r2SCAN+rVV10 gives monoclinic Li₃Sb(OH)₆Cl₂ (C2) a V/N of 10.8 Å^3/atom.
r2SCAN+rVV10 predicts that Ba3SnSi3Se (Cc) has a V/N of 31.5 Å^3/atom.
r2SCAN gives monoclinic chromium selenide (Cr₅Se₈) (C2/m) a V/N of 22.9 Å^3/atom.
r2SCAN+rVV10 predicts that Mo4TcAs4 (I4/m) has a V/N of 16.6 Å^3/atom.
r2SCAN+rVV10 predicts that monoclinic Ni₃Ga₅GeSe₁₂ (Cm) has a V/N of 22.7 Å^3/atom.
r2SCAN gives NiAs-type BaO (P6₃/mmc) a V/N of 21.2 Å^3/atom.
r2SCAN predicts that orthorhombic zinc beryllium oxide (ZnBeO₂) (Pmc2₁) has a V/N of 9.1 Å^3/atom.
In the lab, TiO2 (P42/mnm) shows a volume of 10.41 Å³/atom (diffraction). HSE06 gives rutile (TiO₂) a V/N of 10.3 Å^3/atom.
r2SCANh predicts that Ta7V7MoPoO40 (Cm) has a V/N of 16.6 Å^3/atom.
r2SCAN gives hexagonal aluminum carbide (Al₃C₄) (P6₃/mmc) a V/N of 11.3 Å^3/atom.
r2SCAN predicts that TlV5S10 (Cm) has a V/N of 23.0 Å^3/atom.
HSE06 predicts that triclinic calcium hafnium oxide (Ca₂Hf₃O₈) (P1̄) has a V/N of 13.3 Å^3/atom.
r2SCAN predicts that hexagonal indium molybdenum oxide (InMo₂O₄) (P6̄m2) has a V/N of 15.6 Å^3/atom.
In the lab, ZrGa (I41/amd) shows a volume of 19.20 Å³/atom (diffraction). revTPSS predicts that ZrGa (I41/amd) has a V/N of 18.9 Å^3/atom.
r2SCAN predicts that hexagonal Zn₃(BO₃)F₃ (P6₃/m) has a V/N of 10.8 Å^3/atom.
r2SCAN+rVV10 predicts that CuPN2 (I-42d) has a V/N of 9.5 Å^3/atom.
r2SCAN+rVV10 gives triclinic barium hafnium sulfide (Ba₅Hf₂S₁₁) (P1) a V/N of 27.9 Å^3/atom.
As measured, BaAu2O4 (I41/a) has a volume of 15.14 Å³/atom (diffraction). HSE06 predicts that BaAu2O4 (I41/a) has a V/N of 15.3 Å^3/atom.
r2SCAN+rVV10 gives BaTiN2 (P4/nmm) a V/N of 15.8 Å^3/atom.
r2SCAN gives hexagonal RbBa₂PBr₂ (P6₃/mmc) a V/N of 38.8 Å^3/atom.
In the lab, CdTe (F-43m) shows a volume of 34.01 Å³/atom (diffraction). r2SCAN+rVV10 predicts that CdTe (Pnnm) has a V/N of 34.9 Å^3/atom.
r2SCAN predicts that orthorhombic Sc-Nb-Ga-Al compound Sc₂Nb₅Ga₃Al₂₀ (Cmmm) has a V/N of 16.1 Å^3/atom.
r2SCAN predicts that cubic lithium lanthanum palladium boride (LiLaPd₆B) (F4̄3m) has a V/N of 15.7 Å^3/atom.
In the lab, Cu2ZnSiS4 (Pmn21) shows a volume of 18.26 Å³/atom (296 K, diffraction). r2SCAN gives Cu2ZnSiS4 (Pc) a V/N of 17.9 Å^3/atom.